- Sb6Se2Te7 in C2/m, no. 12: LDA (remark: doubtful: the gap is so narrow that the bands may be crossed or inverted) computed minimum direct band gap 0.106 eV
- InI in Cmcm: r²SCAN m.p. 472.5 K; vs expt.: melting point = 637 K (orthorhombic)
- LaCeMg2 in Fm-3m, no. 225, (001) biaxial strain, ε = +0.5%: PBEsol V/N 28.6 A^3/atom
- SnCSi2O8 in C2, no. 5: PBE electron effective mass m* 0.68 m0
- AlInRu2Sc4 in Pmmm, no. 47: PET-OMat-S (machine-learned potential) (remark: without LO-TO splitting) highest phonon wavenumber at q = 0 (without LO–TO splitting) 320 cm⁻¹
- MoTi3N4 in Cmmm, no. 65: PBEsol V/N 9.4 A^3/atom
- lithium nitrate (LiNO3) in R-3c, no. 167, uniaxial strain ε = +0.5% along [11-20]: PBEsol+D3(BJ) energy relative to the unstrained structure 0.076 meV per atom, uniaxial normal stress (compression negative) 0.543 GPa
- TiZrSr2O6 in Fm-3m, no. 225, cell parameters taken from Ba2ZrTiO6: PBE lowest Γ-point phonon frequency excluding acoustic modes (imaginary reported as negative) -114.7 cm⁻¹
- AlB3N2P2 in P3m1, no. 156: GFN1-xTB (tight binding) density of states N(E) averaged over approximately E_F ± 0.2 eV 0.110 states/eV per atom, C11 353.4 GPa, C12 105.0 GPa, C13 105.1 GPa, C33 298.5 GPa, C44 -45.20 GPa
- ZrS2, sheet: PBEsol computed bandgap energy 1.12 eV
- H2HgSnO4 in Pmc21, no. 26, (001) biaxial strain, ε = -1%: r²SCAN cell length a 3.239 Å, length of lattice vector b 4.866 Å, c-axis lattice parameter 11.14 Å, ρ 7.287 g/cm3, average nearest-neighbor distance ⟨d_NN⟩ 1.435 Å, distance from mercury to the closest atom in its first coordination shell 2.269 Å
- benitoite (TiBaSi3O9): WC computed minimum direct band gap 3.145 eV
- Zn7S4Se3 in R3m, no. 160, (0001) biaxial strain, ε = -0.8%: MACE-MPA-0 (machine-learned potential) V/N 21.4 A^3/atom
- GeSiO4 in Cmmm, no. 65, uniaxial strain ε = +1.5% along [100]: PBEsol (remark: without LO-TO splitting) highest phonon wavenumber at q = 0 (without LO–TO splitting) 859 cm⁻¹
- Sc2Pb2Se5 in P3m1, no. 156, P3m1 configuration, 29% heteroatomic pairs: WC (remark: doubtful: it includes the strain energy of another functional's geometry) energy difference ΔE with respect to the P-3m1 arrangement having 29% dissimilar-atom pairs 58.23 meV per atom
- Ge2Si3C5 in R3m: optB88-vdW density of states N(E) averaged over approximately E_F ± 0.2 eV 0.127 states/eV per atom
- TiRuO4 in P-421m, -0.5% uniaxial strain along [001]: SevenNet-0 (machine-learned potential) lowest Γ-point phonon frequency excluding acoustic modes (imaginary reported as negative) 102.1 cm⁻¹
- Cs2KInI6 in Fm-3m, -2.4% biaxial strain in the (001) plane: PBE computed bandgap energy 1.17 eV
- Al2GaP3 in P3m1, no. 156, cell parameters taken from GaAl2As3: PBEsol lowest Γ-point phonon frequency excluding acoustic modes (imaginary reported as negative) 88.32 cm⁻¹, mean clamped-ion dielectric constant 9.712, mean long-wavelength refractive index 3.116
- CuBrCl, two-dimensional crystal: r²SCAN lowest Γ-point phonon frequency excluding acoustic modes (imaginary reported as negative) 54.55 cm⁻¹
- WGeSi in Cmcm, +2% biaxial strain in the (010) plane, other dimensions held: PBEsol (remark: doubtful) density of states N(E) averaged over approximately E_F ± 0.2 eV 0.155 states/eV per atom
- zirconium diselenide (ZrSe2) in P-3m1, no. 164, at a pressure of 2 GPa: GFN1-xTB (tight binding) (remark: doubtful: it relaxed to a cell whose proportions differ from the given one's by over 8%) density of states N(E) averaged over approximately E_F ± 0.2 eV 0.203 states/eV per atom, avg. Fermi velocity v_F 1.164 10⁵ m/s
- NiCo5Fe2 in P4/mmm, no. 123: PBEsol cell length a 2.445 Å, c-axis lattice parameter 14.14 Å, ρ 9.136 g/cm3, average nearest-neighbor distance ⟨d_NN⟩ 2.443 Å
- VTi3Si2Ge2 in Pmmm, no. 47: r²SCAN density of states N(E) averaged over approximately E_F ± 0.2 eV 0.583 states/eV per atom
- Al2PtTi in Fm-3m, no. 225: EAM (force field) C11 75.47 GPa, C12 107.1 GPa, C44 47.59 GPa
- rhombohedral AlBiO3 in R3c, no. 161, +2.4% axial strain along [0001] at fixed cross-section: PBEsol average nearest-neighbor distance ⟨d_NN⟩ 1.972 Å, distance from oxygen to the closest atom in its first coordination shell 1.889 Å
- Ti2SnPb3O9 in Cmmm, no. 65: LDA electron effective mass m* 1.16 m0
- Co4HfZrSi4 in C2/m, +3% uniaxial strain along [100]: r²SCAN density of states N(E) averaged over approximately E_F ± 0.2 eV 0.436 states/eV per atom
- Mo2Se3Te in P3m1, no. 156, -3% equibiaxial strain in (0001), other strain components zero: PET-OMAD-S+D3(BJ) (machine-learned potential) energy relative to the unstrained structure 26.37 meV per atom, mean in-plane stress σ_∥ (positive = tensile) -7.766 GPa
- MoW in Cmmm, no. 65, -4.5% equibiaxial strain in (001), other strain components zero: PBEsol density of states N(E) averaged over approximately E_F ± 0.2 eV 0.530 states/eV per atom, avg. Fermi velocity v_F 8.490 10⁵ m/s, energy relative to the unstrained structure 157.8 meV per atom, mean in-plane stress σ_∥ (positive = tensile) -40.30 GPa
- GeBi2Sb2I2 in R-3m, no. 166: r2SCAN+rVV10 (remark: doubtful: the gap is so narrow that the bands may be inverted) hole effective mass (harmonic mean over directions) 0.037 m0
- galena (lead sulfide) in Fm-3m, no. 225, at a pressure of 1.5 GPa: LDA V/N 24.0 A^3/atom; vs expt.: PbS (Fm-3m) at ambient pressure: volume = 25.98 Å³/atom (200 K, diffraction)